Compound, Symmetry, Case, Method, Remark, Result, measured
Mn2B, I4/mcm, -, DFT (PBEsol), -, length of lattice vector a 5.011 Å; lattice parameter c 4.061 Å, "a = 5.15, c = 4.21 Å (CuAl2 type (C16))"
InGa5AlAs7, Cm, "S substituting for As (site 7 of 7), 1 in 21", DFT (r2SCAN), -, length of lattice vector a 13.45 Å; unit-cell parameter b 4.061 Å; lattice parameter c 12.17 Å; average bond length at the dopant site (4 nearest neighbors) 2.491 Å; volume change per atom 0.426 %, -
Cd1 O4 Pd3, "Pm-3n, #223", -, DFT (r2SCAN), -, length of lattice vector a 5.758 Å, "a = 5.742 Å (NaxPt3O4 type, X-ray powder diffraction)"
4Hb-TaSe2, "P63/mmc, #194", "Ta-site Ru (Ru_Ta) (site 2 of 2), 1 in 12", r2SCAN+D3(BJ), -, length of lattice vector a 3.451 Å; lattice parameter c 25.31 Å; average bond length at the dopant site (6 nearest neighbors) 2.534 Å; volume change per atom -0.348 %, -
L21 FeCo2Ga, -, "Co-site Au (Au_Co), 1 in 16", DFT (r2SCAN), -, length of lattice vector a 5.726 Å; average bond length at the dopant site (8 nearest neighbors) 2.586 Å; volume change per atom 2.936 %, -
Cu2 Se2 Si1 Te2 Zn1, "C2, #5", "Te-site Sb (Sb_Te), 1 in 12", DFT (r2SCAN), -, length of lattice vector a 12.81 Å; unit-cell parameter b 5.745 Å; lattice parameter c 5.737 Å; average bond length at the dopant site (4 nearest neighbors) 2.538 Å; volume change per atom -0.031 %, -
Cs2 S4 Sr1 Zn2, "C2/m, #12", -, hybrid DFT (HSE06), -, length of lattice vector a 16.02 Å; unit-cell parameter b 4.139 Å; lattice parameter c 8.237 Å; ρ 3.964 g/cm^3; nearest-neighbor distance averaged over all atoms 2.661 Å; cell angle beta (conventional cell) 110.0 °, -
Mg1 S3 Sr2, "P-3m1, #164", -, hybrid DFT (HSE06), -, length of lattice vector a 4.072 Å; lattice parameter c 9.985 Å; ρ 3.425 g/cm^3; nearest-neighbor distance averaged over all atoms 2.845 Å; shortest interatomic contact 2.728 Å, -
Ta2Fe3Ga, P63/mmc, -, DFT (r2SCAN), -, length of lattice vector a 4.836 Å; lattice parameter c 8.033 Å, -
Cu2CdGeS3Te, Cm, "As substituting for S (site 1 of 2), 1 in 12", DFT (r2SCAN), -, length of lattice vector a 8.084 Å; unit-cell parameter b 7.939 Å; lattice parameter c 6.733 Å; average bond length at the dopant site (4 nearest neighbors) 2.409 Å; volume change per atom 0.843 %, -
Cd7 Se6 Te1, "R3m, #160", -, DFT (r2SCAN), -, length of lattice vector a 4.380 Å; lattice parameter c 75.10 Å, -
Br2 Ca1 H2 O2 Pb1, "Cm, #8", "O-site S (S_O) (3-fold site), 1 in 8", DFT (r2SCAN), -, length of lattice vector a 11.88 Å; unit-cell parameter b 3.949 Å; lattice parameter c 7.497 Å; mean nearest-neighbor distance dNN of the dopant site 1.336 Å; volume change per atom 4.739 %, -
inverse spinel Mg2TiO4, "Imma, #74", "O-site N (N_O) (next to 3 Mg and 1 Ti), 1 in 16", DFT (PBEsol), -, length of lattice vector a 5.916 Å; unit-cell parameter b 5.996 Å; lattice parameter c 8.536 Å; average bond length at the dopant site (4 nearest neighbors) 2.074 Å; volume change per atom 1.017 %, -
Ge1 Pt3 Sc4, "Pmm2, #25", -, DFT (r2SCAN), -, length of lattice vector a 3.461 Å; unit-cell parameter b 4.285 Å; lattice parameter c 10.17 Å; ρ 9.226 g/cm^3; nearest-neighbor distance averaged over all atoms 2.725 Å; average bond length from Ge to its 9 closest atoms 2.825 Å, -
Ti4W4C5, R3m, "O substituting for C (site 2 of 3), 1 in 10", DFT (r2SCAN), -, length of lattice vector a 6.000 Å; lattice parameter c 14.83 Å; average bond length at the dopant site (6 nearest neighbors) 2.169 Å; volume change per atom -0.399 %, -
Mg1 Pt2 Sr1 Ti1, "I-4m2, #119", "Mg-site Cd (Cd_Mg), 1 in 5", DFT (r2SCAN), -, length of lattice vector a 4.296 Å; lattice parameter c 11.50 Å; average bond length at the dopant site (4 nearest neighbors) 2.711 Å; volume change per atom 0.421 %, -
rhombohedral Bi2Se3, "R-3m, #166", -, r2SCAN+D3(BJ), -, length of lattice vector a 4.143 Å; lattice parameter c 29.41 Å, "a = 4.14, c = 28.6 Å (Sb2Te3 type)"
S1 Sb3 Te2, "P-3m1, #164", "Sb-site Bi (Bi_Sb) (site 2 of 3), 1 in 18", r2SCAN+D3(BJ), -, length of lattice vector a 4.181 Å; lattice parameter c 24.01 Å; average bond length at the dopant site (6 nearest neighbors) 2.988 Å; volume change per atom 0.418 %, -
Ba2CuO3, Immm, "N substituting for O (next to 2 Cu), 16.7% N", DFT (r2SCAN), -, length of lattice vector a 3.834 Å; unit-cell parameter b 4.054 Å; lattice parameter c 13.17 Å; average bond length at the dopant site (2 nearest neighbors) 1.977 Å; volume change per atom 0.225 %, -
Co2 Mg1 V1, "P4/mmm, #123", -, DFT (r2SCAN), -, length of lattice vector a 2.893 Å; lattice parameter c 6.179 Å; ρ 6.202 g/cm^3; nearest-neighbor distance averaged over all atoms 2.500 Å; shortest interatomic contact 2.430 Å, -
O2 Sc2 Sn1, "I4/mmm, #139", -, DFT (PBEsol), -, length of lattice vector a 3.561 Å; lattice parameter c 13.11 Å; ρ 4.806 g/cm^3; nearest-neighbor distance averaged over all atoms 2.316 Å; shortest interatomic contact 2.047 Å, -
LaCuSe2, P21/c, "P substituting for Se (5-fold site), 12.5% P", DFT (r2SCAN), -, length of lattice vector a 6.876 Å; unit-cell parameter b 7.614 Å; lattice parameter c 7.127 Å; mean nearest-neighbor distance dNN of the dopant site 2.251 Å; volume change per atom -0.968 %, -
Ga2 Ge1 Mn2, "P-3m1, #164", -, DFT (PBEsol), -, length of lattice vector a 4.083 Å; lattice parameter c 4.982 Å; ρ 7.432 g/cm^3; nearest-neighbor distance averaged over all atoms 2.440 Å; shortest interatomic contact 2.422 Å, -
Co2 Ni1 Ru1, "P-6m2, #187", -, DFT (r2SCAN), -, length of lattice vector a 2.564 Å; lattice parameter c 8.160 Å, -
Cd3Hg3S5Te, Cm, -, DFT (r2SCAN), -, length of lattice vector a 7.357 Å; unit-cell parameter b 12.76 Å; lattice parameter c 6.945 Å, -
Br1 F6 Hg1 P1, -, sheet, DFT (PBEsol), -, length of lattice vector a 4.533 Å, -
Ba2ZnBi2, Ibam, -, hybrid DFT (HSE06), -, length of lattice vector a 7.357 Å; unit-cell parameter b 14.46 Å; lattice parameter c 7.145 Å; ρ 6.625 g/cm^3; nearest-neighbor distance averaged over all atoms 3.084 Å; shortest interatomic contact 2.863 Å, "a = 7.28, b = 14.325, c = 7.089 Å (200 K, diffraction, on the paper's own axes)"
I1 O6 Rb1 Sr2, "R-3, #148", -, DFT (r2SCAN), -, length of lattice vector a 6.297 Å; lattice parameter c 14.43 Å, -
Ag6 Au5 In3, "P3m1, #156", -, DFT (r2SCAN), "doubtful: the k-mesh, or the interpolation on it, may be too coarse", length of lattice vector a 3.014 Å; lattice parameter c 33.09 Å, -
Co7 Ni4 Ru1, "P3m1, #156", "Ni-site Pd (Pd_Ni) (site 4 of 4), 25% Pd", DFT (PBEsol), -, length of lattice vector a 2.528 Å; lattice parameter c 24.08 Å; average bond length at the dopant site (12 nearest neighbors) 2.580 Å; volume change per atom 3.827 %, -
V3FeN, Cmcm, -, DFT (PBEsol), -, length of lattice vector a 2.816 Å; unit-cell parameter b 9.935 Å; lattice parameter c 7.678 Å; ρ 6.884 g/cm^3; nearest-neighbor distance averaged over all atoms 2.054 Å; average bond length from Fe to its 8 closest atoms 2.443 Å, -
Ga3 Ir1 Y2, "P63/mmc, #194", "Ga-site Al (Al_Ga), 1 in 18", DFT (r2SCAN), -, length of lattice vector a 5.478 Å; lattice parameter c 8.592 Å; average bond length at the dopant site (12 nearest neighbors) 2.934 Å; volume change per atom 0.111 %, -